Calculated properties

Al4InP4Sb (Imm2) by SOGGA11 (remark: without LO-TO splitting) => top zone-centre optical mode 424 cm^-1
La4Y2Ge3Se3 (Cm) by PET-OMAD-S (machine-learned potential) (remark: without LO-TO splitting) => top zone-centre optical mode 169 cm^-1
Co4Ti3 (I4/mmm) by EAM (force field) (remark: without LO-TO splitting) => top zone-centre optical mode 288 cm^-1
Y3Li4Ge4 (Immm) by PBEsol (remark: without LO-TO splitting) => top zone-centre optical mode 482 cm^-1
Sc6AsS4 (Cmcm) by r²SCAN (remark: without LO-TO splitting) => top zone-centre optical mode 393 cm^-1
Zn2PbHgTe4 (C2/m) by PET-OMAD-S (machine-learned potential) (remark: without LO-TO splitting) => top zone-centre optical mode 129 cm^-1
Na3Cs3As2 (P3m1) by MACE-MPA-0 (machine-learned potential) (remark: without LO-TO splitting) => top zone-centre optical mode 194 cm^-1
SnAuMn2S4 (I-42m) by MACE-MPA-0 (machine-learned potential) (remark: without LO-TO splitting) => top zone-centre optical mode 262 cm^-1
IrNiCu2 (C2/m) by PBEsol (remark: without LO-TO splitting) => top zone-centre optical mode 265 cm^-1
FeMnNbSc (P4_2/mmc) by PET-OMat-S (machine-learned potential) (remark: without LO-TO splitting) => top zone-centre optical mode 296 cm^-1
Ni2IrGe4 (R-3m) by PET-OMat-S (machine-learned potential) (remark: without LO-TO splitting) => top zone-centre optical mode 234 cm^-1
AlCdAsTe (R3m) by LDA (remark: without LO-TO splitting) => top zone-centre optical mode 330 cm^-1
Mg2Co5Fe (I4/mmm) by MACE-MPA-0 (machine-learned potential) (remark: without LO-TO splitting) => top zone-centre optical mode 332 cm^-1
Sn2Cd2Se3Te (P4mm) by PET-OMAD-S (machine-learned potential) (remark: without LO-TO splitting) => top zone-centre optical mode 143 cm^-1
Al2SrBaF10 (C2) by PET-MAD-S 1.6 (machine-learned potential) (remark: without LO-TO splitting) => top zone-centre optical mode 711 cm^-1
In5P4As (R-3m) by MACE-MPA-0 (machine-learned potential) (remark: without LO-TO splitting) => top zone-centre optical mode 237 cm^-1
VZrS4 (P-3m1) by rVV10 (remark: without LO-TO splitting) => top zone-centre optical mode 356 cm^-1
KCaClBr2 (Cmcm) by PBEsol (remark: without LO-TO splitting) => top zone-centre optical mode 241 cm^-1
Ga2Co3Ni3 (Pmmm) by PBEsol (remark: without LO-TO splitting) => top zone-centre optical mode 288 cm^-1
cubic TiSrO3 by PBEsol (remark: without LO-TO splitting) => top zone-centre optical mode 534 cm^-1; vs measured: highest zone-centre phonon 546 cm⁻¹ (cubic perovskite, earlier experimental reports)
NbS2, sheet, -1% uniaxial strain in its plane, at right angles to a shortest lattice vector by r²SCAN (remark: without LO-TO splitting) => top zone-centre optical mode 406 cm^-1
Fe5B2Pb (I4/mcm) by SevenNet-l3i5 (machine-learned potential) (remark: without LO-TO splitting) => top zone-centre optical mode 632 cm^-1
SnMg2Se4 (I-42m) by BLYP+D3(BJ) (remark: without LO-TO splitting) => top zone-centre optical mode 319 cm^-1
Ni2Pd3La (P6/mmm) by MACE-MPA-0 (machine-learned potential) (remark: without LO-TO splitting) => top zone-centre optical mode 253 cm^-1